DFT results

DFT (PBE) gives α-ZrSi (Pnma) an enthalpy of formation of -0.94 eV/atom. In experiments on it, the formation enthalpy is -37 kcal/mol (FeB type, 298 K). PET-OMAD-S (machine-learned potential) gives α-Ta (+1% equibiaxial strain in (001)) an average volume per atom of 17.7 Å3/atom. Experiment gives unstrained Ta (Im-3m) a volume of 18.01 Å³/atom (diffraction). rev-vdW-DF2 gives Sn2Ge3Te5 (C2/m) (+1% biaxial strain in the (001) plane) an average volume per atom of 30.7 Å3/atom. SevenNet-l3i5+D3(BJ) (machine-learned potential) gives InGaAs₂ (P3m1) a bulk modulus of 54 GPa.